Calculated properties

| Crystal | Space group | System | Method | Result | measured |
|---|---|---|---|---|---|
| monoclinic ordered Sn0.5Ge0.5Se0.75Te0.25 | Pm | - | rev-vdW-DF2 | lattice constant a 4.638 Å; lattice constant b 4.086 Å; lattice constant c 11.30 Å; density 5.793 g/cm³; mean distance to the nearest neighbour 2.716 Å; β of the conventional cell 90.34 ° | - |
| α-Al | - | [111] axis strained uniaxially by +1% | GGA-PBEsol | lattice constant a 4.019 Å; density 2.761 g/cm³; mean distance to the nearest neighbour 2.829 Å; shortest distance from Al to its first shell of neighbours 2.829 Å; longest distance from Al to its first shell of neighbours 2.855 Å; mean transverse strain -0.335 % | unstrained Al (Fm-3m): density = 2.7 g/cm³ (cast); unstrained Al (fcc, Fm-3m): a = 4.05 Å (298 K, X-ray diffraction) |
| NbWMo | Fmm2 | +2.4% biaxial strain in the (001) plane | GGA-PBEsol | lattice constant a 3.251 Å; lattice constant b 4.621 Å; lattice constant c 13.19 Å; density 12.50 g/cm³; mean distance to the nearest neighbour 2.702 Å; shortest distance from Nb to its first shell of neighbours 2.757 Å | - |
| CoCuSi2 | Pmn21 | - | GGA-PBE | lattice constant a 3.413 Å; lattice constant b 5.184 Å; lattice constant c 5.679 Å; density 5.905 g/cm³; mean distance to the nearest neighbour 2.294 Å | - |
| CaCu5-type LaCo5 | P6/mmm | +0.8% (11-20) biaxial strain | GGA-PBEsol | lattice constant a 4.943 Å; lattice constant c 3.956 Å; density 8.684 g/cm³; mean distance to the nearest neighbour 2.493 Å; shortest distance from Co to its first shell of neighbours 2.417 Å; longest distance from Co to its first shell of neighbours 2.472 Å | unstrained LaCo5 (CaCu5 type, P6/mmm): density = 7.983 g/cm³ (X-ray density); unstrained LaCo5 (P6/mmm): a = 5.12, c = 3.98 Å |
| triclinic LiMnO2 | P-1 | - | GGA-PBE | lattice constant a 2.799 Å; lattice constant b 3.104 Å; lattice constant c 5.071 Å; density 4.117 g/cm³; mean distance to the nearest neighbour 1.957 Å; shortest distance from Li to its first shell of neighbours 2.084 Å | LiMnO2 (orthorhombic, Pmmn): density = 4.2 g/cm³ |
| tetragonal FeGa3 | P4_2/mnm | +3% (001) biaxial strain | GGA-PBE | lattice constant a 6.455 Å; lattice constant c 6.367 Å; density 6.636 g/cm³; mean distance to the nearest neighbour 2.415 Å; shortest distance from Ga to its first shell of neighbours 2.407 Å; longest distance from Ga to its first shell of neighbours 2.509 Å | unstrained FeGa3 (P42/mnm): a = 6.262, c = 6.556 Å |
| orthorhombic Ti2PdAu | Pmm2 | - | GGA-PBEsol | lattice constant a 2.758 Å; lattice constant b 4.617 Å; lattice constant c 4.901 Å; density 10.62 g/cm³; mean distance to the nearest neighbour 2.757 Å | - |
| corundum V2O3 | R-3c | -0.75% biaxial strain in the (0001) plane | GGA-PBEsol | lattice constant a 4.745 Å; lattice constant c 14.35 Å; density 5.339 g/cm³; mean distance to the nearest neighbour 1.945 Å; shortest distance from O to its first shell of neighbours 1.945 Å; longest distance from O to its first shell of neighbours 2.011 Å | unstrained V2O3 (R-3c): density = 4.84 g/cm³; unstrained V2O3 (corundum, R-3c): a = 4.954 Å (X-ray diffraction) |
| rhombohedral ZnTlGaO4 | R3m | - | GGA-PBEsol | lattice constant a 3.385 Å; lattice constant c 25.98 Å; density 7.800 g/cm³; mean distance to the nearest neighbour 1.999 Å; shortest distance from Tl to its first shell of neighbours 2.259 Å; longest distance from Tl to its first shell of neighbours 2.276 Å | - |
| rhombohedral Ru4Co3 | R-3m | - | GGA-PBEsol | lattice constant a 2.598 Å; lattice constant c 43.63 Å; density 11.35 g/cm³; mean distance to the nearest neighbour 2.548 Å | - |
| orthorhombic CoNi3Si8 | Cmmm | [001] axis strained uniaxially by -1% | GGA-PBE | lattice constant a 7.646 Å; lattice constant b 10.86 Å; lattice constant c 3.792 Å; density 4.849 g/cm³; mean distance to the nearest neighbour 2.322 Å; shortest distance from Si to its first shell of neighbours 2.311 Å | - |